Computed values

| compound | space group | system | functional | remark | highest zone-center phonon frequency [cm⁻¹] | experiment |
|---|---|---|---|---|---|---|
| P2Se | I4_1/amd, #141 | - | PET-OMAD-S (machine-learned potential) | without LO-TO splitting | 370 | - |
| Ca2ZrTiO6 | I4/m, #87 | - | r2SCAN meta-GGA | without LO-TO splitting | 834 | - |
| NbN | Fm-3m | - | PET-OMat-S (machine-learned potential) | without LO-TO splitting | 329 | - |
| MgZnO2 | R3m | at 8 GPa | DFT (PBEsol) | without LO-TO splitting | 584 | - |
| SnGeO4 | Cmmm, #65 | - | DFT (PBE) | without LO-TO splitting | 744 | - |
| SnZn2SeTe2 | Cm | - | DFT (PBEsol) | without LO-TO splitting | 208 | - |
| MgI2 | - | 2D sheet, -1.6% uniaxial strain in its plane, at right angles to a shortest lattice vector | MACE-MPA-0 (machine-learned potential) | without LO-TO splitting | 296 | - |
| Bi2Se3 | - | 2D sheet, +3% biaxial strain in its plane | DFT-LDA | without LO-TO splitting | 172 | - |
| 2H-WSe2 | - | -3.6% biaxial strain in the (0001) plane | GFN1-xTB (tight binding) | without LO-TO splitting | 323 | unstrained WSe2 (P63/mmc): highest zone-centre phonon 310 cm⁻¹ (resonant Raman scattering) |
| AuCu3-type ThSn3 | Pm-3m, #221 | -2% biaxial strain in the (001) plane | PET-MAD-S 1.6 (machine-learned potential) | without LO-TO splitting | 144 | - |
| GeSc2Se2Te2 | Imm2 | - | PET-OMAD-S (machine-learned potential) | without LO-TO splitting | 238 | - |
| CsK3Cl4 | Pm-3m | +1.6% biaxial strain in the (001) plane, other dimensions held | CHGNet 0.3.0 (machine-learned potential) | without LO-TO splitting | 159 | - |
| Al5PAs4 | R3m | - | GFN1-xTB (tight binding) | without LO-TO splitting | 418 | - |
| Nb2CGe | P6_3/mmc, #194 | on the lattice of Nb2CSn | PET-OMat-S (machine-learned potential) | without LO-TO splitting | 551 | - |
| HfTiZr2O8 | I-42m | +1.5% biaxial strain in the (001) plane | DFT (PBEsol) | without LO-TO splitting | 714 | - |
| smithsonite (ZnCO3) | R-3c | - | r2SCAN meta-GGA | without LO-TO splitting | 1417 | highest zone-centre phonon 1408 cm⁻¹ (powder, Raman) |